Calculated properties

Task: estimate the r2SCAN result for monoclinic Cu<sub>2</sub>SiTe<sub>3</sub>(1 1 0) surface (space group Cc) (remark: may be polar).
Answer: γ<sub>surf</sub> 0.43 J/m2

Q: What does r2SCAN give for ilmenite-type NiMnO3 (space group R-3)?
A: The D<sub>calc</sub> is 5.77 g cm⁻³, the decomposition energy (negative if stable) is -54 meV atom⁻¹ and the E<sub>coh</sub> is 5.03 eV per atom.

Task: estimate the r2SCAN result for the (130) surface of BaZnO2 (space group Cmcm) (remark: with the H2O split).
Answer: E<sub>ads</sub>(H<sub>2</sub>O) -1.33 eV

Task: estimate the r2SCAN result for β-BeO.
Answer: volume per atom 7.1 Å3/atom
Experimentally, it has a volume of 6.97 Å³/atom (diffraction).

Task: estimate the r2SCAN result for tetragonal Ir<sub>2</sub>VSn intermetallic (space group I4/mmm).
Answer: compression modulus 232 GPa

Q: What does HSE06+D3 give for perovskite TiCaO<sub>3</sub> (space group Pnma)?
A: The enthalpy of formation is -3.38 eV per atom.
Experiment gives it a formation enthalpy of -1658.5 kJ/mol (298 K).

Task: estimate the r2SCAN+rVV10 result for rhombohedral Re<sub>6</sub>Tl<sub>5</sub>Se<sub>8</sub>Cl<sub>7</sub> (space group R3c).
Answer: net magnetization 0.00 μ_B/atom

Q: What does r2SCAN give for the (01-12) surface plane of rhombohedral Sc<sub>2</sub>Ni<sub>3</sub>Ir intermetallic (space group R-3m) (spin polarisation off)?
A: The electron work function is 3.89 eV.

Task: estimate the vdW-DF3-opt2 result for monoclinic Y<sub>2</sub>BC(4 0 -3) surface (space group C2/m).
Answer: γ<sub>surf</sub> 1.19 J/m2

Q: What does HSE06 give for orthorhombic MgPa<sub>2</sub>O<sub>6</sub> (magnesium protactinium oxide) (space group Immm)?
A: The calculated smallest valence-to-conduction band separation at the same k-point is 4.41 eV and the calculated SOC-corrected band gap is 4.35 eV.

Q: What does r2SCANh give for trigonal Ga<sub>36</sub>SbN<sub>35</sub> (space group P3m1)?
A: The volume per atom is 11.6 Å3/atom.

Task: estimate the r2SCAN+U result for LuY7Mo8F48 (space group R-3).
Answer: volume per atom 17.8 Å3/atom